{"compound": "cubic F6KRb2Y", "method": "DFT-r2SCAN", "remark": "has imaginary modes; without LO-TO splitting", "top zone-centre optical mode [cm-1]": 506}
{"compound": "GeSc3Se2", "space_group": "Immm", "method": "DFT-r2SCAN", "remark": "without LO-TO splitting", "top zone-centre optical mode [cm-1]": 256}
{"compound": "AgBaS3Y", "space_group": "C2/m", "method": "r2SCAN+rVV10", "remark": "without LO-TO splitting", "top zone-centre optical mode [cm-1]": 295}
{"compound": "H5K3Zn", "space_group": "I4/mcm", "method": "DFT-r2SCAN", "remark": "without LO-TO splitting", "top zone-centre optical mode [cm-1]": 1579}
{"compound": "spinel MgSe4Y2", "method": "r2SCAN+rVV10", "remark": "without LO-TO splitting", "top zone-centre optical mode [cm-1]": 257}
{"compound": "Rb3Co(CN)6", "space_group": "P21/c", "method": "DFT-r2SCAN", "remark": "without LO-TO splitting", "top zone-centre optical mode [cm-1]": 2206}
{"compound": "BiCaO5P", "space_group": "P-1", "method": "DFT-r2SCAN", "remark": "without LO-TO splitting", "top zone-centre optical mode [cm-1]": 1070}
{"compound": "O5Si2Sr", "space_group": "Cmce", "method": "DFT-r2SCAN", "remark": "without LO-TO splitting", "top zone-centre optical mode [cm-1]": 1123}
{"compound": "AsBeNa", "space_group": "P63/mmc", "method": "DFT-r2SCAN", "remark": "without LO-TO splitting", "top zone-centre optical mode [cm-1]": 582}
{"compound": "Ba2CrO6Pd", "space_group": "P-3m1", "method": "DFT-r2SCAN", "remark": "has imaginary modes; without LO-TO splitting", "top zone-centre optical mode [cm-1]": 635}
{"compound": "BaCrF8Sn2", "space_group": "P-1", "method": "r2SCAN+U+rVV10", "remark": "without LO-TO splitting", "top zone-centre optical mode [cm-1]": 502}
{"compound": "C16H14K2N6O5", "space_group": "C2", "method": "r2SCAN+rVV10", "remark": "without LO-TO splitting", "top zone-centre optical mode [cm-1]": 3444}
{"compound": "Bi2Pd4Sb2Zr3", "space_group": "I-42m", "method": "DFT-r2SCAN", "remark": "without LO-TO splitting", "top zone-centre optical mode [cm-1]": 208}
{"compound": "O6PtTeZn", "space_group": "P-31c", "method": "DFT-r2SCAN", "remark": "without LO-TO splitting", "top zone-centre optical mode [cm-1]": 691}
{"compound": "Bi2S6Sr5Te2", "space_group": "P-3m1", "method": "r2SCAN+rVV10", "remark": "without LO-TO splitting", "top zone-centre optical mode [cm-1]": 284}
{"compound": "ClH2LuO2", "space_group": "P21/m", "method": "r2SCAN+rVV10", "remark": "without LO-TO splitting", "top zone-centre optical mode [cm-1]": 3689}
{"compound": "BCsNa2O3", "space_group": "Pmmn", "method": "DFT-r2SCAN", "remark": "without LO-TO splitting", "top zone-centre optical mode [cm-1]": 1233}
{"compound": "Ba9Sn3N2", "space_group": "P-3m1", "method": "DFT-r2SCAN", "remark": "has imaginary modes; without LO-TO splitting", "top zone-centre optical mode [cm-1]": 340}
{"compound": "BaV2O6 (barium metavanadate)", "space_group": "C222", "method": "DFT-r2SCAN", "remark": "has imaginary modes; without LO-TO splitting", "top zone-centre optical mode [cm-1]": 1001}
{"compound": "CaCrLaMoO6", "space_group": "Pc", "method": "r2SCAN+U", "remark": "without LO-TO splitting", "top zone-centre optical mode [cm-1]": 758}
{"compound": "LiFe5O8 (lithium ferrite)", "space_group": "P4332", "method": "r2SCAN+U", "remark": "without LO-TO splitting", "top zone-centre optical mode [cm-1]": 713}
{"compound": "Gd2O6W", "space_group": "P2/c", "method": "DFT-r2SCAN", "remark": "without LO-TO splitting", "top zone-centre optical mode [cm-1]": 827}
{"compound": "AgF3Zn", "space_group": "Pm-3m", "method": "DFT-r2SCAN", "remark": "without LO-TO splitting", "top zone-centre optical mode [cm-1]": 480}
{"compound": "Cs2MnF4 (cesium tetrafluoromanganate(II))", "space_group": "I4/mmm", "method": "r2SCAN+U", "remark": "without LO-TO splitting", "top zone-centre optical mode [cm-1]": 336}
{"compound": "K3Na(SO4)2", "space_group": "P-3m1", "method": "DFT-r2SCAN", "remark": "without LO-TO splitting", "top zone-centre optical mode [cm-1]": 1208}
{"compound": "Ba4O9Sb2", "space_group": "P63/mmc", "method": "DFT-r2SCAN", "remark": "has imaginary modes; without LO-TO splitting", "top zone-centre optical mode [cm-1]": 763}
{"compound": "MgHg2CdSe4", "space_group": "I-42m", "method": "r2SCAN+rVV10", "remark": "without LO-TO splitting", "top zone-centre optical mode [cm-1]": 281}
{"compound": "tetragonal palladium oxide", "space_group": "P42/mmc", "method": "DFT-r2SCAN", "remark": "without LO-TO splitting", "top zone-centre optical mode [cm-1]": 606, "measured": "highest zone-centre phonon 651 cm⁻¹ (single crystal, polarized Raman scattering)"}
{"compound": "FeSe2F2", "space_group": "Cmmm", "method": "r2SCAN+rVV10", "remark": "has imaginary modes; without LO-TO splitting", "top zone-centre optical mode [cm-1]": 555}
{"compound": "Cu(IO3)2 (copper(II) iodate)", "space_group": "P21/m", "method": "r2SCAN+rVV10", "remark": "without LO-TO splitting", "top zone-centre optical mode [cm-1]": 818}
{"compound": "BiMnSe3", "space_group": "P21/m", "method": "r2SCAN+rVV10", "remark": "without LO-TO splitting", "top zone-centre optical mode [cm-1]": 247}
{"compound": "Ba4Mn2O7", "space_group": "Cmce", "method": "r2SCAN+U", "remark": "without LO-TO splitting", "top zone-centre optical mode [cm-1]": 613}